Simulation summary

At the the study of a defect in DD-RSH-CAM (with r²SCAN's lattice and size correction) level, the point defect H(i) in rutile hafnium(IV) oxide shows a donor ionisation energy EC − ED calculated with DD-RSH-CAM of 1.83 eV, an EA − E_VBM of the defect (DD-RSH-CAM) of 5.08 eV, a depth of the deepest CTL from the closest band edge (DD-RSH-CAM functional) of 1.83 eV and a DD-RSH-CAM defect formation energy of the +1 hydrogen interstitial at the valence band edge (relative to gaseous H2) of -2.97 eV.

At the r²SCAN level, HoY3Ti4O14 (C2/c) (remark: 4f moments left out) shows a total magnetic moment per atom of 0.00 Bohr magnetons per atom.

At the r²SCAN level, the point defect V(Pt)^{×} in Pt3In5 (No. 139) (Pt-rich) shows an E_f of -0.30 eV.

According to r²SCAN, Ta7C6 (No. 139) has a calculated bandgap of 0.00 eV.

At the GGA-PBEsol level, Ir2BeSi (P4/mmm) shows a bulk modulus B of 283 GPa.

At the r²SCAN level, a (10-12) slab of BaAlSi (No. 187) shows a surface energy of 0.86 J m⁻².

At the r²SCAN+U level, La2NiMnO6 (P21/c) shows a calculated density of 6.93 g/cm³ and a ΔE vs. competing phases of -49 meV atom⁻¹.

According to r²SCAN, a (0001) slab of ScGe4Te2 (No. 164) has a work function Φ of 5.54 eV.

At the HSE level, GaSi2P3 (No. 83) shows a calculated direct band gap of 1.11 eV.

At the the study of doping limits (r²SCAN, against HSE06's band edges) level, Zr2N2S (P63/mmc) shows a p-type doping limit relative to the valence band maximum of 0.10 eV and an n-type dopability limit below the conduction-band minimum (CBM) of -1.38 eV.

According to r²SCAN, Y2C (yttrium hypocarbide) (No. 164) has a volume per atom of 23.5 A^3/atom. In the lab, Y2C (R-3m) shows a volume of 22.71 Å³/atom (diffraction).

At the r²SCAN level, Cs10AgCu4Nb4SbTe20 (C2) shows a total magnetic moment per atom of 0.00 Bohr magnetons per atom.

At the r²SCAN+rVV10 level, β-MnS (F-43m) shows a calculated bandgap of 2.00 eV.

At the r²SCAN level, FeAu2Al2 (I4/mmm) shows a calculated density of 11.50 g/cm³, a ΔE vs. competing phases of 44 meV atom⁻¹, a crystal binding energy relative to isolated atoms of 4.03 eV/atom and a N(EF) of 0.24 per eV per atom.

At the r²SCAN level, YNb4C5 (No. 12) shows an elastic shear modulus of 178 GPa and an E-modulus of 434 GPa.

According to r²SCAN+U, Ba3V2O7 (No. 139) has a surface V_O formation energy of 4.17 eV.